Calculated properties

| Compound | Space group | experiment | Theory | Compression modulus [GPa] |
|---|---|---|---|---|
| Cs2W3O9(TeO3) | No. 173 | - | PBE+D3 | 53 |
| MAX-phase Ti2AlN | - | bulk modulus = 169 GPa (powder, synchrotron X-ray diffraction in a diamond anvil cell to about 50 GPa) | optB86b-vdW | 161 |
| LiSrAlF6 (LiSAF) | - | - | BEEF-vdW | 58 |
| hcp Dy | No. 194 | bulk modulus = 40.3 GPa (piston-cylinder compression) | vdW-DF2 | 41 |
| K2Mg(CO3)2 | No. 166 | bulk modulus = 57 GPa (single crystal, synchrotron single-crystal XRD in a diamond-anvil cell) | vdW-DF-cx, Reuss's bound, as under hydrostatic pressure | 50 |
| cubic V3Si | - | bulk modulus = 176 GPa (300 K) | AM05 | 213 |
| Nb2SnC MAX phase | - | bulk modulus = 180 GPa (MAX phase) | vdW-DF-cx | 176 |
| rutile SnO2 | No. 136 | bulk modulus = 205 GPa | r2SCAN+D3 | 212 |
| ferroelectric LiNbO3 | R3c | bulk modulus = 115.4 GPa (single crystal, 298 K, constant E, Reuss value from measured single-crystal elastic constants) | BLYP | 97 |
| zirconium boride ZrB12 | No. 225 | bulk modulus = 234 GPa (from elastic constants measured at low temperature) | optB88-vdW | 231 |
| brucite (Mg(OH)2) | - | bulk modulus = 39.6 GPa (brucite) | B3LYP, Reuss's bound, as under hydrostatic pressure | 22 |
| B1 HfN | - | bulk modulus = 260 GPa | MS2 | 296 |
| CsCl-type CsI | - | bulk modulus = 12.9 GPa (CsCl structure, 298 K, from single-crystal elastic constants) | revPBE+D3 | 10 |
| hcp Ru | P63/mmc | bulk modulus = 320.8 GPa (300 K) | revPBE+D3 | 344 |
| MAX-phase Ti2GaN | - | bulk modulus = 189 GPa (hexagonal, fit to compression data up to about 50 GPa) | DFT-PBEsol | 172 |
| cubic perovskite KMnF3 | Pm-3m | bulk modulus = 63.22 GPa (perovskite, single crystal, 298 K, isothermal, ultrasonic pulse) | RPBE | 51 |
| Zr2SnC MAX phase | P63/mmc | - | HSEsol | 146 |
| CaCu5-type LaNi5 | - | bulk modulus = 126.8 GPa (single crystal) | HSE06+D3 | 144 |
| tetragonal TbPO4 | - | - | DFT-HSE06 | 146 |
| strontium indium arsenide SrIn2As2 | No. 194 | - | r2SCAN+D3 | 53 |
| geversite (PtSb2) | - | - | MS2 | 123 |
| Cr2AlC MAX phase | P63/mmc | bulk modulus = 166 GPa (anvil cell compression) | revPBE+D3 | 195 |
| Ag | - | bulk modulus = 104 GPa (fcc, 293 K, adiabatic) | LAK | 66 |
| B1 SrO | - | bulk modulus = 89.28 GPa (298 K, isothermal) | vdW-DF2 | 83 |